- Sn2OFI in Cmme, No. 67: SevenNet-l3i5+D3(BJ) (machine-learned potential) arithmetic mean of the Voigt and Reuss shear moduli 16.42 GPa, Young's modulus E in the Hill approximation 42.63 GPa, highest Γ-point phonon frequency of the simulation cell 334.0 1/cm, Poisson's ratio (Hill) 0.298, polycrystalline longitudinal sound velocity 3.051 km/s, aggregate shear-wave velocity V_S 1.636 km/s
- Cs2AuF in R-3m: vdW-DF2 volume 37.3 Å^3/atom
- orthorhombic BaSi2 in Pnma, -0.8% biaxial strain in the (010) plane: r2SCAN meta-GGA lattice parameter along the a axis 8.976 Å, b 6.788 Å, unit cell dimension c 11.51 Å, crystal density 3.667 g/cc, average nearest-neighbor distance 2.726 Å, minimum first-shell distance around Si 2.383 Å; vs experiment: BaSi2 (Pnma): a = 8.92, b = 6.75, c = 11.57 Å (diffraction, on the paper's own axes); unstrained BaSi2 (orthorhombic BaSi2 type, Pnma): density = 3.68 g/cm³
- AlLaO3 in Imma, No. 74: DFT (PBEsol) (remark: without LO-TO splitting) top zone-centre optical mode 755 1/cm
- Lu2BaO3 in P-3m1, No. 164: r2SCAN-L average DOS within approximately ±0.2 eV of the Fermi level 0.320 states/eV per atom
- Al2Pt2LaSc in P-3m1, No. 164, at 12 GPa: rev-vdW-DF2 lowest zone-centre optic mode frequency (negative when imaginary) 88.93 1/cm
- BaGa2As2O7 in R32: MACE-MPA-0 (machine-learned potential) volume 18.3 Å^3/atom
- ScInSeTe2 in R-3m, No. 166, on the lattice of BiScSeTe2: r2SCAN+rVV10 average nearest-neighbor distance 2.861 Å, average nearest-neighbor distance at the 6-coordinate In site 2.940 Å
- BeK2O2 in I4/mmm, No. 139: BEEF-vdW arithmetic mean of the Voigt and Reuss shear moduli 13.03 GPa, Young's modulus E in the Hill approximation 34.01 GPa, elastic stiffness coefficient c11 45.41 GPa, elastic stiffness coefficient c12 14.76 GPa, elastic stiffness coefficient c13 17.95 GPa
- Zn2SiO4 in Cmmm, No. 65: r2SCAN-L calculated smallest valence-to-conduction band gap at the same k-point 2.230 eV; vs experiment: Zn2SiO4 (willemite, R-3): band gap = 5.4 eV
- Ga7NP6 in I-4m2: r2SCAN+rVV10 calculated smallest valence-to-conduction band gap at the same k-point 1.224 eV
- MgZn5S6 in P3m1: DFT (PBEsol) (remark: without LO-TO splitting) top zone-centre optical mode 399 1/cm